First-principles data

- AlCoMoRu (Pmmm, No. 47), same cell size and shape as TaRuCoAl: DFT-LDA magnetic moment 0.39 μB per atom
- Al$_{2}$CrMnPt$_{4}$ (P4/mmm, No. 123): HSE (remark: not the ground state) average DOS within approximately ±0.2 eV of the Fermi level 0.182 states/eV per atom, DOS spin polarization near E$_{F}$ -4.11 %, maximum spin magnetic moment on a single atom 4.323 μB
- Sc3SbTe2 (C2/c): GGA-PBEsol E$_{f}$ -1.12 eV atom⁻¹
- CoAuSn (I4/mmm), at 12 GPa: r²SCAN a-axis lattice constant 3.945 angstrom, cell parameter along the c axis 12.21 angstrom, mass per unit volume 13.09 g/cm³, nearest-neighbor distance averaged over all atoms 2.610 angstrom, d$_{min}$(Au–first shell) 2.605 angstrom, distance from Au to its farthest first-shell neighbor 2.789 angstrom
- Cs$_{3}$O$_{4}$Rh (I4/mmm, No. 139): AM05 magnetic moment 0.25 μB per atom
- As$_{6}$Ga$_{7}$Sb (R3m, No. 160): SevenNet-0 (machine-learned potential) (remark: without LO-TO splitting) highest Γ-point phonon frequency 220 cm⁻¹
- Cd$_{4}$HfSc$_{3}$ (P4/mmm, No. 123), same cell size and shape as Sc$_{3}$HfZn$_{4}$: MACE-MPA-0 (machine-learned potential) C44 108.6 GPa, ν (Hill average) 0.376
- B$_{2}$FeMo$_{2}$ (P4/mbm, No. 127): PBEsol+DMFT long-time d-shell moment in the paramagnet (maximum over sites) 1.602 μB, largest unscreened (instantaneous) d-shell local moment 2.203 μB
- Co$_{2}$NiSi$_{3}$Ti$_{3}$ (Amm2, No. 38): r²SCAN reflectance at 589 nm 54.73 %, index of refraction n for 589 nm light 3.667, optical constant k at λ = 589 nm 3.259, index of refraction n for 193 nm light 2.123, optical constant k at λ = 193 nm 1.933
- Cl$_{6}$CsI (R$\bar{3}$, No. 148): GGA-PBEsol volume 30.1 Å3/atom
- Sr4Pd8Bi3Sb (Fmm2), +1.5% biaxial strain in the (010) plane: PET-OMAD-S (machine-learned potential) strain energy 3.219 meV per atom, mean in-plane stress (negative in compression) 1.433 GPa
- CuLu$_{5}$S$_{2}$Se$_{6}$ (R3m, No. 160): B3PW91 computed lowest direct bandgap 2.557 eV
- IrLaSi (P2$_{1}$3, No. 198), pressurized to 1 GPa: r²SCAN volume 21.8 Å3/atom; vs experimental value: IrLaSi (P213) at ambient pressure: volume = 21.47 Å³/atom (diffraction)
- Hg5ZnS2Te4 (P3m1), -1% uniaxial strain along [1-100]: Stillinger-Weber (force field) volume 29.5 Å3/atom
- Au$_{2}$HgMg$_{3}$ (P4/mmm, No. 123), same cell size and shape as Mg$_{3}$IrAu$_{2}$: DFT-LDA average DOS within approximately ±0.2 eV of the Fermi level 0.256 states/eV per atom
- Pt3Al (Pm-3m), -1.6% biaxial strain in the (110) plane: HSE average DOS within approximately ±0.2 eV of the Fermi level 0.475 states/eV per atom, mean Fermi speed 5.443 10⁵ m/s, strain energy 9.682 meV per atom, mean in-plane stress (negative in compression) -6.876 GPa